Formula & Space group & Case & observed & Functional & Remark & Result \\
\hline
MnCo4Al2Cd & Pmmm & - & - & hybrid DFT (HSE06) & doubtful: the cell isn't fully relaxed & V/N 14.1 A^3/atom \\
CdZrN$_{2}$ & I4$_{1}$/amd & uniaxial [001] strain of +0.5% & - & PET-OMAD-S (machine-learned potential) & - & V/N 12.6 A^3/atom \\
ordered Sr$_{0.25}$Ca$_{0.75}$O & Pm$\bar{3}$m & - & - & WC & - & heat of formation -2.94 eV/atom \\
C$_{7}$H$_{9}$N & C2/c & 3 GPa & - & HSE06+D3 & - & longest N bond length in the first coordination shell 1.327 Å; volume strain ε$_{V}$ -15.83 % \\
TiNi$_{2}$In & P4/mmm & - & - & PBEsol+DMFT & - & largest lasting magnetic moment of any d shell in the paramagnetic regime 0.093 Bohr magnetons; largest instantaneous d-shell magnetic moment 1.609 Bohr magnetons; quasiparticle mass renormalization 1.249 \\
SbS$_{2}$ & C2/m & under biaxial strain of +3% in the (001) plane, other dimensions fixed & - & GW (G₀W₀@r²SCAN) & - & calculated smallest direct gap 1.876 eV \\
β-PbO2 & P42/mnm & +1% biaxial strain in the (001) plane & unstrained PbO2 (P42/mnm): volume 13.88 Å³/atom (diffraction) & DFT (r2SCAN) & - & V/N 14.3 A^3/atom \\
PtHfMoS$_{6}$ & P3m1 & - & - & DFT-LDA & doubtful: it includes the strain energy of another functional's geometry & heat of formation -0.95 eV/atom \\
TaAg$_{2}$Al$_{2}$Ge & I4/mmm & lattice parameters set to TaNi$_{2}$Al$_{2}$Ge values & - & DFT (r2SCAN) & - & average DOS within approximately ±0.4 eV of the Fermi level 0.436 states/eV per atom \\
Mg$_{3}$Pd$_{4}$Al & I4/mmm & - & - & DFT (PBEsol) & - & calculated E$_{gap}$ 0.00 eV \\
Cr$_{2}$MoVN$_{4}$ & P3m1 & P3m1-type order, 4% pairs of dissimilar atoms & - & HLE17 & - & calculated E$_{gap}$ 0.00 eV \\
Sr$_{2}$CoPd$_{3}$Ga$_{4}$ & P$\bar{4}$m2 & - & - & DFT (PBEsol) & - & magnetization M 0.00 μB/atom \\